Calculated properties

compound & space group & system & functional & remark & result & experiment \\
\hline
Zr2CuRh & Cmmm & 2 + 2 superlattice & DFT-r2SCAN & - & calculated Eg 0.0 eV & - \\
Ir2In3 & P-3m1 & - & PET-OMAD-S (machine-learned potential) & - & volume per atom 19 Å³/atom & - \\
Al₃Ga₃N₃P₂As & P1 & SL with (m, n) = (2, 2) & SevenNet-0 (machine-learned potential) & - & bulk modulus B 79 GPa & - \\
Eu₄As₂O & I4/mmm & - & PBEsol+SOC & - & magnetic moment 4.0 μ_B/atom & - \\
SnMgSeTe & P6₃mc & - & DFT-PBEsol & - & volume per atom 31 Å³/atom & - \\
LiLa₂AuO₂Te₂ & P4̄m2 & - & DFT-r2SCAN & - & formation energy from the elements -2.3 eV atom⁻¹ & - \\
Cd2Ti4SiC & P2/m & 1 + 1 superlattice & PET-OMAD-S (machine-learned potential) & - & volume per atom 17 Å³/atom & - \\
Gd2BiO2 & I4/mmm & - & optB88-vdW+U & - & magnetic moment 2.8 μ_B/atom & - \\
SnPbBiSbO₄Cl₂ & Cm & SL with (m, n) = (2, 2) & DFT-PBEsol & - & volume per atom 18 Å³/atom & - \\
LiCuAl2Se2S2 & P-4 & 2 + 2 superlattice & DFT-PBEsol & - & formation energy from the elements -0.9 eV atom⁻¹ & - \\
Ti₂AgAu & P2/m & SL with (m, n) = (4, 4) & DFT-r2SCAN & - & volume per atom 17 Å³/atom & - \\
Ge3SSeTe & Imm2 & - & SG4 & doubtful: it relaxed to a cell whose proportions differ from the given one's by over 8% & volume per atom 22 Å³/atom & - \\
CoIr₂PdSi₄ & Pm & - & DFT-r2SCAN & - & DOS within ~0.4 eV of EF 0.253 states/eV per atom & - \\
CaTlSCl & - & sheet & r2SCAN+rVV10 & doubtful & valence band maximum below the vacuum level 7.3 eV & - \\
PbAt₂ & - & nanosheet, bilayer, parallel stacking, At over Pb & TASK & - & valence band maximum below the vacuum level 6.1 eV & - \\
CoCuPtAl₂ & Pmm2 & SL with (m, n) = (1, 1) & DFT-PBEsol & - & formation energy from the elements -0.4 eV atom⁻¹ & - \\
ZrPt₂Ga & P6₃/mmc & - & HSE03 & - & calculated Eg 0.0 eV & - \\
HfMoTa₂O₈ & P2/m & SL with (m, n) = (1, 1) & PBEsol+DMFT & - & largest long-lived d-shell local moment in the paramagnetic state 0.201 μ_B; largest instantaneous d-electron local moment 1.599 μ_B & - \\
scheelite-type SrMoO₄ & - & - & MS-PBEl & doubtful: it includes the strain energy of another functional's geometry & formation energy from the elements -2.5 eV atom⁻¹ & formation enthalpy -370 kcal/mol (298 K) \\
Cs₂PdBiSb & Amm2 & SL with (m, n) = (1, 1) & DFT-HSE06 & - & volume per atom 41 Å³/atom & - \\
YLu & P3̄m1 & SL with (m, n) = (2, 2) & SevenNet-0 (machine-learned potential) & doubtful: it relaxed to a cell whose proportions differ from the given one's by over 8% & formation energy from the elements 0.0 eV atom⁻¹ & - \\
K2Ga2O2TeS & Pmm2 & 3 + 3 superlattice & DFT-PBEsol & - & volume per atom 23 Å³/atom & - \\
MnCo₂Ge & Fm3̄m & - & DFT-r2SCAN & - & formation energy from the elements -0.3 eV atom⁻¹ & formation enthalpy -126.4 kJ/mol (powder, 298 K, high-temperature direct synthesis calorimetry) \\
OsRuN₄ & P2/m & SL with (m, n) = (1, 1) & DFT-r2SCAN & - & ρ_calc 10.67 g/cc; mean nearest-neighbor separation 1.599 Å; unit cell dimension a 4.090 Å; cell length b 2.694 Å; unit cell dimension c 4.905 Å; β (conventional cell) 90.02 deg & - \\
AgPtB & P6̄m2 & SL with (m, n) = (2, 2) & DFT-r2SCAN & - & formation energy from the elements 0.3 eV atom⁻¹ & - \\
HfLi₂Ag₂Hg & Cm & - & DFT-r2SCAN & - & formation energy from the elements 0.0 eV atom⁻¹ & - \\
TaCoMo & Imma & SL with (m, n) = (1, 1) & PET-OMat-S (machine-learned potential) & - & formation energy from the elements -0.1 eV atom⁻¹ & - \\
Ca₂PN₃ & Cmc2₁ & - & DFT-HSE06 & - & calculated Eg 3.5 eV & - \\
LaWN₂ & P4/mmm & - & WC & - & DOS within ~0.4 eV of EF 0.334 states/eV per atom & - \\
NbS₂ & R3̄m & - & rev-vdW-DF2 & - & volume per atom 20 Å³/atom & - \\
Hf₂Pd₂Ni₂ZnGa & P4̄m2 & SL with (m, n) = (1, 1) & OFR2 & - & formation energy from the elements -0.6 eV atom⁻¹ & - \\
rock-salt HfN & Fm3̄m & - & SCAN & - & DOS within ~0.4 eV of EF 0.287 states/eV per atom & - \\